First-principles data

Calculations on tetragonal TiNbO4 [No. 119] with PBEsol yield a volume of 12 Å³/atom.

Calculations on hexagonal TaCdSe2 [No. 187] with SevenNet-0 (machine-learned potential) yield a volume of 24 Å³/atom.

With BLYP, we obtain for PtPdSi [F-43m] a volume of 17 Å³/atom.

With PBE, we obtain for NbN [P63mc] a volume of 13 Å³/atom. In experiments on NbN (Fm-3m), the volume is 10.50 Å³/atom (diffraction).

With PBE, we obtain for monoclinic aluminum tantalate [No. 7] a volume of 10 Å³/atom. When AlTaO4 (C2/m) is measured, the volume is 11.73 Å³/atom (diffraction).

With PET-OMat-S (machine-learned potential), we obtain for InAuSb2 [P3m1] a volume of 33 Å³/atom.

Calculations on monoclinic FePtNi2 [No. 10] (+1.5% biaxial strain in the (010) plane) with EAM (force field) yield a volume of 12 Å³/atom.

Calculations on monoclinic La3Al3N2O6 [No. 8] (-3% uniaxial strain along [010]) with MACE-MPA-0 (machine-learned potential) yield a volume of 15 Å³/atom.